When monoclinic Ca₅B₃O₉F (Cm) (uniaxial [010] strain of -1.5%) is calculated with GGA-PBEsol, the low-frequency dielectric constant is 11.2.

We ran r2SCAN+rVV10 on GeNb3C3Sn (Pmm2) (+1.5% biaxial strain in the (001) plane, other dimensions held) and found that its lowest q = 0 optical phonon frequency ν_opt (minus sign if imaginary) is 45.76 cm⁻¹.

We ran GGA-PBEsol on tetragonal Au₃Mn₂ (I4/mmm) (remark: not the ground state) and found that its lowest q = 0 optical phonon frequency ν_opt (minus sign if imaginary) is 72.44 cm⁻¹.

When CuAg3 (P-6m2) is calculated with GGA-PBEsol, the lowest q = 0 optical phonon frequency ν_opt (minus sign if imaginary) is 54.90 cm⁻¹, the e-ph resistivity at room temperature (I ∥ ab) is 3.146 μΩ-cm, the 300 K lattice-scattering resistivity along c is 3.215 μΩ-cm, the λ_e-ph is 0.211 and the electron mean free path at room temperature is 27.08 nm.

We ran GGA-PBEsol on tetragonal YSc₂InN₄ (P4̄2m) and found that its longitudinal wave velocity of the polycrystalline aggregate is 6.282 km/s, its polycrystalline shear wave velocity is 2.845 km/s and its θ_D^el is 384.3 K.

When tetragonal BaRhSnGe₂ (I4mm) is calculated with AM05, the N(E) within ~0.2 eV of E_F is 0.350 states/eV per atom.

When tetragonal Sr₂NbO₄ (I4/mmm) ([110] axis strained by +2%, remaining dimensions unchanged) is calculated with r2SCAN meta-GGA (remark: without LO-TO splitting), the highest-frequency Γ mode without LO–TO splitting is 592 cm⁻¹.

We ran GGA-PBEsol on orthorhombic GaAlPSb (Pmm2) (remark: doubtful: the gap is so narrow that the bands may be inverted) and found that its harmonic average of the effective mass of holes over crystal directions is 0.152 m_0.

We ran r2SCAN+D3(BJ)-ATM on Zr2Te4SeS (Pm) and found that its E_form is -0.99 eV per atom.

We ran GGA-PBEsol on tetragonal ordered Ta₀.₅Nb₀.₅Zn (P4/mmm) and found that its e-ph resistivity at room temperature (I ∥ ab) is 9.240 μΩ-cm, its 300 K lattice-scattering resistivity along c is 37.77 μΩ-cm, its λ_e-ph is 0.393 and its electron mean free path at room temperature is 9.888 nm.

We ran WC on tetragonal V₂Pd₅Pt (I4/mmm) (remark: doubtful: it includes the strain energy of another functional's geometry) and found that its ΔH_mix relative to VPt₃ (Pm3̄m) and VPd₃ (Pm3̄m) is -11.21 meV atom⁻¹.

We ran GGA-PBEsol on rocksalt BaTe (Fm3̄m) ((001)-plane biaxial strain: -0.75%) (remark: without LO-TO splitting) and found that its highest-frequency Γ mode without LO–TO splitting is 101 cm⁻¹.

When Hg2Zn3S2Te3 (R3m) is calculated with Stillinger-Weber (force field), the mean atomic volume is 26.7 Å^3/atom.

When rhombohedral NbS₂ (R3̄m) ((0001)-plane biaxial strain: -1.5%) is calculated with DFT-LDA, the lowest q = 0 optical phonon frequency ν_opt (minus sign if imaginary) is 239.7 cm⁻¹.

We ran evGW0@r2SCAN on Al4C2SSe (I-4) (+1.8% shear strain between [100] and [001]) and found that its calculated E_g is 2.55 eV.

When hexagonal LuZr₃ (P6̄m2) is calculated with HSE06 hybrid DFT, the calculated E_g is 0.00 eV.

When orthorhombic Sc₂Se₂Te (Immm) is calculated with WC, the mean atomic volume is 25.8 Å^3/atom.

We ran GGA-PBEsol on tetragonal CuIn₃P₂Se₂ (P4̄m2) (remark: without LO-TO splitting) and found that its highest-frequency Γ mode without LO–TO splitting is 321 cm⁻¹.

When orthorhombic In₃AlP₃As (Amm2) is calculated with DSH, the calculated E_g is 1.79 eV.

We ran r2SCAN meta-GGA on Sc2ZrPdPt2 (C2/c) (-1% biaxial strain in the (001) plane) and found that its cell length a is 5.479 Å, its lattice parameter b is 14.96 Å, its unit-cell parameter c is 5.584 Å, its ρ is 10.12 g/cm^3, its mean nearest-neighbor separation is 2.717 Å and its minimum first-shell distance around Zr is 2.724 Å.

When YAu2Al3 (P6/mmm) is calculated with HSE06 hybrid DFT (remark: doubtful: it includes the strain energy of another functional's geometry), the E_form is -0.65 eV per atom.

When LiPd2Si (Fm-3m) is calculated with MACE-MPA-0 (machine-learned potential), the lowest q = 0 optical phonon frequency ν_opt (minus sign if imaginary) is 129.3 cm⁻¹.

When TaNbC2 (R3m) is calculated with optB86b-vdW, the N(E) within ~0.2 eV of E_F is 0.105 states/eV per atom.

When rhombohedral CsLi₂Sb (R3̄m) is calculated with MACE-MPA-0+D3(BJ) (machine-learned potential), the E_form is -0.57 eV per atom.

When tetragonal KCd₂AlS₄ (I4̄2m) is calculated with PET-OMat-S+D3(BJ) (machine-learned potential), the mean atomic volume is 23.7 Å^3/atom.

We ran GGA-PBEsol on tetragonal Hf₃TaRh₂ (P4/mmm) and found that its lowest q = 0 optical phonon frequency ν_opt (minus sign if imaginary) is 66.08 cm⁻¹, its e-ph resistivity at room temperature (I ∥ ab) is 19.75 μΩ-cm, its 300 K lattice-scattering resistivity along c is 68.50 μΩ-cm, its λ_e-ph is 0.513 and its electron mean free path at room temperature is 5.588 nm.

When cubic TiPdNiSn (F4̄3m) is calculated with HSE06 hybrid DFT, the N(E) within ~0.2 eV of E_F is 0.399 states/eV per atom and the Fermi-surface average of v_F is 4.767 10⁵ m/s.

We ran r2SCAN+D3(BJ) on VReS3Se (P3m1) (remark: doubtful: a missing or small moment may come from starting with too little spin, or none; without LO-TO splitting) and found that its highest-frequency Γ mode without LO–TO splitting is 434 cm⁻¹.

When 2H-WS₂ (under 4.5 GPa) is calculated with DFT-LDA, the calculated smallest direct gap is 1.976 eV. As measured, WS2 (P63/mmc) at ambient pressure has a smallest direct gap of 1.97 eV (spectroscopic ellipsometry).

When KTaO3 (Pm-3m) (-2% uniaxial strain along [111]) is calculated with HSE06 hybrid DFT, the calculated smallest direct gap is 4.048 eV, the strain energy is 4.655 meV atom⁻¹ and the σ (uniaxial, tension positive) is -5.729 GPa. When unstrained KTaO3 (Pm-3m) is measured, the smallest direct gap is 4.15 eV (295 K, spectroscopic ellipsometry).

We ran DFT-LDA on cubic Nb₃Co (Pm3̄n) and found that its mean atomic volume is 15.4 Å^3/atom.

We ran N12 on cubic Sr₂AlVO₆ (Fm3̄m) and found that its lowest q = 0 optical phonon frequency ν_opt (minus sign if imaginary) is 128.6 cm⁻¹ and its birefringence (n_e − n_o) is 0.000.